Ta3PbS6 (P63/mcm): theory against experiment

Lattice constant c. Calculations give 14.95 Å with r²SCAN and 14.67 Å with LDA. In the lab it is 14.84 Å (single crystal, single-crystal XRD of).

Band gap. Calculations give 0.00 eV with r²SCAN, 0.00 eV with GGA-PBE, 0.00 eV with r2SCAN+rVV10, 0.00 eV with HSE, 0.00 eV with GGA-PBEsol and 0.00 eV with LDA. Measurements give 0 eV (a metal, no gap).